## Ga3NSb2 (space group I-4m2)
GGA-PBEsol results
mass density: 5.946 g/cm^3
⟨d_NN⟩: 2.346 Å
lattice parameter a: 3.897 Å
c-axis length: 17.16 Å
⟨d_NN⟩ (N site, 4-fold coordination): 2.126 Å

## CaCdLi10 (space group P6/mmm)
GGA-PBE results
mass density: 1.384 g/cm^3
⟨d_NN⟩: 2.925 Å
lattice parameter a: 5.647 Å
c-axis length: 9.638 Å
avg. 1NN shell distance (Li site): 2.881 Å

## ordered AlAs0.5P0.5 (space group P-4m2)
GGA-PBE results
mass density: 3.000 g/cm^3
⟨d_NN⟩: 2.417 Å
lattice parameter a: 3.972 Å
c-axis length: 5.609 Å
⟨d_NN⟩ (P site, 4-fold coordination): 2.403 Å

## ZnSiAs2 (space group P3m1)
GGA-PBEsol results
mass density: 4.666 g/cm^3
⟨d_NN⟩: 2.365 Å
lattice parameter a: 3.928 Å
c-axis length: 6.480 Å
avg. 1NN shell distance (As site): 2.450 Å
lab value: ZnSiAs2 (I-42d): density 4.69 g/cm³ (298 K, pycnometry)

## V2MoRu3Si3 (space group Amm2)
r²SCAN results
mass density: 7.909 g/cm^3
⟨d_NN⟩: 2.439 Å
lattice parameter a: 3.644 Å
length of lattice vector b: 10.72 Å
c-axis length: 6.294 Å
⟨d_NN⟩ (V site, 11-fold coordination): 2.745 Å

## HfTiTa2Si4 (space group Pmm2)
r²SCAN results
mass density: 9.030 g/cm^3
⟨d_NN⟩: 2.672 Å
lattice parameter a: 3.120 Å
length of lattice vector b: 8.265 Å
c-axis length: 4.996 Å
⟨d_NN⟩ (Ta site, 6-fold coordination): 2.683 Å

## W2N (space group I41/amd)
LDA results
mass density: 18.16 g/cm^3
lattice parameter a: 4.216 Å
c-axis length: 7.858 Å
⟨d_NN⟩ (W site, 3-fold coordination): 2.100 Å
lab value: W2N (cubic, Fm-3m): density 17.8 g/cm³ (298 K)

## AuCrO2 (space group C2/m)
GGA-PBEsol results
mass density: 10.08 g/cm^3
⟨d_NN⟩: 2.004 Å
lattice parameter a: 5.006 Å
length of lattice vector b: 2.975 Å
c-axis length: 6.415 Å
∠(a, c) of the conventional cell: 104.2 deg

## PbSnHfRuO6 (space group F-43m)
GGA-PBEsol results
mass density: 9.076 g/cm^3
⟨d_NN⟩: 2.141 Å
lattice parameter a: 8.007 Å
⟨d_NN⟩ (Ru site, 6-fold coordination): 1.957 Å

## CdMgSSe (space group Pmm2)
r²SCAN results
mass density: 4.007 g/cm^3
⟨d_NN⟩: 2.512 Å
lattice parameter a: 4.173 Å
length of lattice vector b: 4.194 Å
c-axis length: 5.866 Å
⟨d_NN⟩ (Cd site, 4-fold coordination): 2.601 Å

## ZrGeSiN4 (space group Cm)
GGA-PBEsol results
mass density: 5.416 g/cm^3
⟨d_NN⟩: 1.859 Å
lattice parameter a: 10.38 Å
length of lattice vector b: 5.983 Å
c-axis length: 5.874 Å
∠(a, c) of the conventional cell: 123.5 deg

## Au (space group Fm-3m), +1.6% biaxial strain in the (001) plane
GGA-PBEsol results
mass density: 19.20 g/cm^3
⟨d_NN⟩: 2.868 Å
shortest Au–X distance (X in the first shell): 2.868 Å
largest Au–ligand distance in the first coordination shell: 2.931 Å
ε_⊥ (normal to the (001) plane): -2.845 %
lab value: unstrained Au (fcc, Fm-3m): density 19.28 g/cm³

## TiVCr2C2 (space group P4mm)
GGA-PBEsol results
mass density: 6.162 g/cm^3
⟨d_NN⟩: 1.952 Å
lattice parameter a: 2.963 Å
c-axis length: 6.963 Å
⟨d_NN⟩ (V site, 5-fold coordination): 2.079 Å

## WTaS3Se (space group Pm)
PBE+D3(BJ) results
mass density: 7.965 g/cm^3
⟨d_NN⟩: 2.443 Å
lattice parameter a: 5.652 Å
length of lattice vector b: 3.263 Å
c-axis length: 12.21 Å
∠(a, c) of the conventional cell: 90.12 deg

## Cd4S2SeTe (space group P4mm)
rev-vdW-DF2 results
mass density: 6.164 g/cm^3
⟨d_NN⟩: 2.653 Å
lattice parameter a: 3.878 Å
c-axis length: 12.90 Å
avg. 1NN shell distance (Cd site): 2.713 Å

## Mg2ZrSnO6 (space group Fm-3m)
GGA-PBEsol results
mass density: 4.501 g/cm^3
⟨d_NN⟩: 2.173 Å
lattice parameter a: 8.058 Å
⟨d_NN⟩ (Mg site, 12-fold coordination): 2.849 Å

## CaHgI3 (space group R3c)
GGA-PBEsol results
mass density: 5.418 g/cm^3
⟨d_NN⟩: 3.136 Å
lattice parameter a: 7.795 Å
c-axis length: 21.72 Å
avg. 1NN shell distance (I site): 3.136 Å

## PbCaTi2O6 (space group P4/mmm)
r²SCAN results
mass density: 6.145 g/cm^3
⟨d_NN⟩: 2.109 Å
lattice parameter a: 5.517 Å
c-axis length: 3.897 Å
⟨d_NN⟩ (Pb site, 12-fold coordination): 2.777 Å

## B13Si2 (space group R-3m)
GGA-PBE results
mass density: 2.408 g/cm^3
⟨d_NN⟩: 1.794 Å
lattice parameter a: 6.231 Å
c-axis length: 12.10 Å
⟨d_NN⟩ (Si site, 4-fold coordination): 1.970 Å

## CdZnSi4O10 (space group Amm2)
r²SCAN results
mass density: 4.650 g/cm^3
⟨d_NN⟩: 1.737 Å
lattice parameter a: 9.970 Å
length of lattice vector b: 3.087 Å
c-axis length: 10.44 Å
⟨d_NN⟩ (Si site, 6-fold coordination): 1.888 Å

## GaScBN3 (space group P3m1)
GGA-PBE results
mass density: 4.317 g/cm^3
⟨d_NN⟩: 1.792 Å
lattice parameter a: 3.111 Å
c-axis length: 7.688 Å
⟨d_NN⟩ (Sc site, 4-fold coordination): 2.036 Å

## MgZnSi2O6 (space group C2/c)
GGA-PBEsol results
mass density: 2.858 g/cm^3
⟨d_NN⟩: 1.690 Å
lattice parameter a: 10.91 Å
length of lattice vector b: 10.89 Å
c-axis length: 5.456 Å
∠(a, c) of the conventional cell: 120.0 deg

## La2Ag3Ni3Al4 (space group Amm2)
GGA-PBE results
mass density: 6.667 g/cm^3
⟨d_NN⟩: 2.644 Å
lattice parameter a: 8.610 Å
length of lattice vector b: 5.408 Å
c-axis length: 9.473 Å
avg. 1NN shell distance (Ni site): 2.663 Å

## BiAsSe2Te (space group R3m)
PBE+D3(BJ) results
mass density: 7.100 g/cm^3
⟨d_NN⟩: 2.807 Å
lattice parameter a: 4.044 Å
c-axis length: 28.21 Å
⟨d_NN⟩ (As site, 6-fold coordination): 2.820 Å

## Co4InAl (space group P-6m2)
LDA results
mass density: 8.734 g/cm^3
⟨d_NN⟩: 2.359 Å
lattice parameter a: 4.120 Å
c-axis length: 4.883 Å
⟨d_NN⟩ (Al site, 11-fold coordination): 2.536 Å

## SrAl2Ge2 (space group P-3m1)
GGA-PBEsol results
mass density: 4.170 g/cm^3
⟨d_NN⟩: 2.679 Å
lattice parameter a: 4.225 Å
c-axis length: 7.390 Å
⟨d_NN⟩ (Sr site, 6-fold coordination): 3.149 Å
lab value: a = 4.225, c = 7.448 Å (trigonal CaAl2Si2-type, 300 K, powder X-ray diffraction)

## ordered Ga0.5Al0.5Sb (space group Pmc21)
GGA-PBEsol results
mass density: 4.879 g/cm^3
⟨d_NN⟩: 2.650 Å
lattice parameter a: 4.335 Å
length of lattice vector b: 7.491 Å
c-axis length: 7.131 Å
⟨d_NN⟩ (Sb site, 4-fold coordination): 2.659 Å

## ZnGeN2 (space group P3m1)
GGA-PBEsol results
mass density: 5.967 g/cm^3
⟨d_NN⟩: 1.881 Å

## WC-type VN
GGA-PBEsol results
mass density: 6.453 g/cm^3
⟨d_NN⟩: 2.043 Å
lattice parameter a: 2.712 Å
c-axis length: 2.623 Å
⟨d_NN⟩ (V site, 6-fold coordination): 2.043 Å
lab value: VN (NaCl type, Fm-3m): density 6.102 g/cm³ (X-ray density)

## Cd2PbSSe2 (space group I-4m2)
GGA-PBE results
mass density: 5.426 g/cm^3
⟨d_NN⟩: 2.690 Å
lattice parameter a: 4.433 Å
c-axis length: 19.38 Å
⟨d_NN⟩ (Pb site, 4-fold coordination): 2.959 Å

## wurtzite AlSb (space group P63mc)
GGA-PBEsol results
mass density: 4.212 g/cm^3
⟨d_NN⟩: 2.668 Å
lattice parameter a: 4.349 Å
c-axis length: 7.160 Å
⟨d_NN⟩ (Sb site, 4-fold coordination): 2.671 Å
lab value: AlSb (F-43m): density 4.26 g/cm³ (300 K)

## ZrTa2N3 (space group I4/mmm)
r²SCAN results
mass density: 12.36 g/cm^3
⟨d_NN⟩: 2.189 Å
lattice parameter a: 3.149 Å
c-axis length: 13.42 Å
⟨d_NN⟩ (Ta site, 6-fold coordination): 2.234 Å